* InO4Sb (space group I41/amd): DFT-PBEsol arithmetic mean of the Voigt and Reuss shear moduli 28.43 GPa, isotropic Young's modulus in the Voigt–Reuss–Hill (VRH) scheme 79.94 GPa, elastic stiffness constant C11 207.6 GPa, elastic stiffness constant C12 79.42 GPa, elastic stiffness constant C13 110.7 GPa
* As3Rh4SbSe4 (space group R3): SevenNet-l3i5+D3(BJ) (machine-learned potential) arithmetic mean of the Voigt and Reuss shear moduli 45.20 GPa, isotropic Young's modulus in the Voigt–Reuss–Hill (VRH) scheme 122.4 GPa, highest phonon frequency at q = 0 for the cell used in the calculation 240.8 cm⁻¹, energy relative to the composition-weighted average of RhSbSe and RhAsSe in their P213 forms 11.12 meV/atom, VRH Poisson's ratio 0.354, vL (polycrystal) 4.926 km s⁻¹
* H2O2SSeY2 (space group Pm): SevenNet-0 (machine-learned potential) arithmetic mean of the Voigt and Reuss shear moduli 13.37 GPa, isotropic Young's modulus in the Voigt–Reuss–Hill (VRH) scheme 36.99 GPa, VRH Poisson's ratio 0.383, vL (polycrystal) 4.422 km s⁻¹, polycrystalline transverse sound velocity 1.924 km s⁻¹, θD from elastic constants 244.4 K
* NiAs-type IrSb: PET-OMAD-S (machine-learned potential) arithmetic mean of the Voigt and Reuss shear moduli 64.53 GPa, isotropic Young's modulus in the Voigt–Reuss–Hill (VRH) scheme 171.8 GPa, elastic stiffness constant C11 232.2 GPa, elastic stiffness constant C12 138.7 GPa, elastic stiffness constant C13 115.8 GPa, elastic stiffness constant C33 333.1 GPa
* BiLaO6Ru (space group P312): MACE-MPA-0 (machine-learned potential) arithmetic mean of the Voigt and Reuss shear moduli 33.30 GPa, isotropic Young's modulus in the Voigt–Reuss–Hill (VRH) scheme 90.49 GPa, elastic stiffness constant C11 170.4 GPa, elastic stiffness constant C12 108.0 GPa, elastic stiffness constant C13 78.85 GPa, elastic stiffness constant C33 119.7 GPa
* Zn2AuCu (space group P4/mmm): MACE-MPA-0 (machine-learned potential) arithmetic mean of the Voigt and Reuss shear moduli 20.95 GPa, isotropic Young's modulus in the Voigt–Reuss–Hill (VRH) scheme 59.21 GPa, elastic stiffness constant C11 115.2 GPa, elastic stiffness constant C12 112.8 GPa, elastic stiffness constant C13 110.0 GPa, elastic stiffness constant C33 130.0 GPa
* CsMgSbBr6 (space group P312): DFT-PBEsol arithmetic mean of the Voigt and Reuss shear moduli 4.75 GPa, isotropic Young's modulus in the Voigt–Reuss–Hill (VRH) scheme 12.75 GPa, elastic stiffness constant C11 23.74 GPa, elastic stiffness constant C12 12.59 GPa, elastic stiffness constant C13 9.69 GPa
* bronze-phase O2Ti: PET-OMAD-S (machine-learned potential) arithmetic mean of the Voigt and Reuss shear moduli 61.57 GPa, isotropic Young's modulus in the Voigt–Reuss–Hill (VRH) scheme 166.3 GPa, VRH Poisson's ratio 0.351, vL (polycrystal) 8.450 km s⁻¹, polycrystalline transverse sound velocity 4.053 km s⁻¹, θD from elastic constants 596.1 K [experiment: O2Ti (P42/mnm): Young's modulus = 285.1 GPa (Hill average of measured elastic constants); O2Ti (phase not stated): shear modulus = 110 GPa (typical, dense ceramic), longitudinal speed of sound = 9.15 km/s (298 K), Debye temperature = 760 K (calorimetric, low-temperature limit); O2Ti (rutile, P42/mnm): Poisson's ratio = 0.28, transverse speed of sound = 5400 m/s (average value)]
* Hf2TiN2 (space group R-3m): PET-MAD-S 1.6 (machine-learned potential) arithmetic mean of the Voigt and Reuss shear moduli 125.8 GPa, isotropic Young's modulus in the Voigt–Reuss–Hill (VRH) scheme 308.9 GPa, elastic stiffness constant C11 358.8 GPa, elastic stiffness constant C12 88.38 GPa, elastic stiffness constant C13 109.0 GPa, elastic stiffness constant C33 369.8 GPa
* Y2SSe2 (space group C2/m): PET-MAD-S 1.6 (machine-learned potential) arithmetic mean of the Voigt and Reuss shear moduli 32.95 GPa, isotropic Young's modulus in the Voigt–Reuss–Hill (VRH) scheme 79.49 GPa, VRH Poisson's ratio 0.206, vL (polycrystal) 4.491 km s⁻¹, polycrystalline transverse sound velocity 2.732 km s⁻¹, θD from elastic constants 297.1 K
* Al3Nb2TaTi3W3 (space group Cmm2): PET-OMAD-S (machine-learned potential) arithmetic mean of the Voigt and Reuss shear moduli 70.62 GPa, isotropic Young's modulus in the Voigt–Reuss–Hill (VRH) scheme 184.5 GPa, highest phonon frequency at q = 0 for the cell used in the calculation 324.9 cm⁻¹, energy relative to the composition-weighted average of TiNbWAl and TiTaWAl in their P4mm forms 0.204 meV/atom, VRH Poisson's ratio 0.306, vL (polycrystal) 5.083 km s⁻¹
* Be4ZnS5 (space group R3m): SevenNet-l3i5+D3(BJ) (machine-learned potential) arithmetic mean of the Voigt and Reuss shear moduli 44.90 GPa, isotropic Young's modulus in the Voigt–Reuss–Hill (VRH) scheme 115.6 GPa, elastic stiffness constant C11 156.5 GPa, elastic stiffness constant C12 56.93 GPa, elastic stiffness constant C13 51.78 GPa, elastic stiffness constant C33 185.0 GPa